Task: estimate the PET-OMat-S (machine-learned potential) result for MnCoFe2 (Imm2, no. 44) (remark: without LO-TO splitting).
Answer: maximum zone-center phonon frequency (no LO-TO splitting) 311 cm-1

Q: What does PBE+D3(BJ) give for SnHfO4 (P-3m1, no. 164) (-1% isotropic strain within the (0001) plane)?
A: The unit-cell edge length a is 3.192 angstrom, the cell length c is 9.257 angstrom, the D_calc is 7.341 g cm⁻³, the avg. NN distance rNN is 2.099 angstrom, the minimum first-shell coordination distance d_min of Sn is 2.109 angstrom and the longest Sn bond length in the first coordination shell is 2.109 angstrom.

Task: estimate the GGA-PBEsol result for TiTa3Nb2C3 (Cm) (+1% biaxial strain in the (001) plane).
Answer: atomic volume 13.7 Å³/atom

Q: What does GGA-PBEsol give for PbBa2As2 (Cmc2_1, no. 36) (remark: doubtful: the gap is so narrow that the bands may be inverted)?
A: The direction-averaged hole mass mh (harmonic mean) is 0.243 m_e.

Task: estimate the GGA-PBE result for AlGaInN3 (Cm, no. 8) (+1.2% isotropic strain within the (010) plane).
Answer: atomic volume 12.9 Å³/atom

Task: estimate the PET-OMAD-S (machine-learned potential) result for W2Si3Ge (Amm2).
Answer: E_f -0.32 eV per atom

Q: What does GGA-PBE give for Ga5In2P7 (R3m, no. 160)?
A: The unit-cell edge length a is 3.982 angstrom, the cell length c is 68.53 angstrom, the D_calc is 4.208 g cm⁻³, the avg. NN distance rNN is 2.404 angstrom, the minimum first-shell coordination distance d_min of Ga is 2.373 angstrom and the longest Ga bond length in the first coordination shell is 2.423 angstrom.

Q: What does MS2 give for TiSiO4 (P2/c)?
A: The atomic volume is 9.9 Å³/atom.

Q: What does HSE06@PBE give for Rb2PdCl4 (rubidium tetrachloropalladate) (P4/mmm, no. 123)?
A: The calculated band gap is 3.22 eV.

Q: What does GGA-PBEsol give for Ti3GeO8 (Cm, no. 8) (-3% isotropic strain within the (100) plane) (remark: doubtful)?
A: The average electron effective mass is 0.95 m_e.

Q: What does revTPSS give for Ga4SiO8 (C2/m, no. 12) (at 1.5 gigapascals) (remark: doubtful)?
A: The direction-averaged hole mass mh (harmonic mean) is 3.802 m_e.

Task: estimate the GGA-PBE result for Ru2Ni2SiGe3 (Pm) (on the lattice of Co2Ni2SiGe3).
Answer: calculated band gap 0.00 eV

Task: estimate the GGA-PBE result for Ge3SiO8 (Cc, no. 9).
Answer: atomic volume 9.3 Å³/atom

Q: What does GGA-PBEsol give for ScGaIn2O6 (R3) (+1.8% shear strain between [11-20] and [0001])?
A: The avg. NN distance rNN is 2.029 angstrom, the minimum first-shell coordination distance d_min of Ga is 1.962 angstrom and the longest Ga bond length in the first coordination shell is 2.112 angstrom.

Q: What does AM05 give for cubic lead titanate (Pm-3m, no. 221)?
A: The calculated minimum direct band gap is 1.597 eV.

Task: estimate the SCAN result for Al8P2As3Sb3 (P3m1) (remark: doubtful: it includes the strain energy of another functional's geometry).
Answer: E_f -0.42 eV per atom

Q: What does PBE0@PBE give for gamma-triphosphorus pentanitride (-2.4% isotropic strain within the (001) plane)?
A: The calculated minimum direct band gap is 5.423 eV.

Task: estimate the RPBE result for WVTiGe6 (P2, no. 3).
Answer: E_f -0.13 eV per atom

Q: What does DFT-LDA give for TiO2 (titanium dioxide) (P3_221, no. 154)?
A: The atomic volume is 15.2 Å³/atom.
As measured, TiO2 (P42/mnm) has a volume of 10.41 Å³/atom (diffraction).

Task: estimate the MACE-MPA-0 (machine-learned potential) result for CdZn5O6 (P3m1) (+0.5% biaxial strain in the (0001) plane).
Answer: E_strain 0.362 meV per atom and mean in-plane stress σ∥ (positive = tensile) 0.880 GPa

Q: What does rVV10 give for MoWS2Se2 (Cm, no. 8) (remark: doubtful)?
A: The average electron effective mass is 0.58 m_e.

Q: What does GGA-PBEsol give for ScLaSb (I4/mmm, no. 139)?
A: The density of states within about 0.2 eV of the Fermi energy is 1.468 states/eV per atom.

Q: What does PET-OMAD-S (machine-learned potential) give for MoNbHf2N4 (P-6m2, no. 187)?
A: The elastic constant C44 is 126.1 GPa, the Poisson's ratio (Voigt–Reuss–Hill average) is 0.294, the polycrystalline longitudinal elastic wave velocity vl is 6.208 km/s, the polycrystalline shear wave velocity is 3.353 km/s and the ΘD (elastic) is 505.6 K.

Task: estimate the PBE+D3(BJ) result for BiSeBr (bismuth selenobromide) (Pnma, no. 62) (fixed BiSeI cell).
Answer: calculated band gap 1.46 eV
Measurements on unstrained BiSeBr (Pnma) find a band gap of 1.5 eV (experimental value quoted from Springer Materials).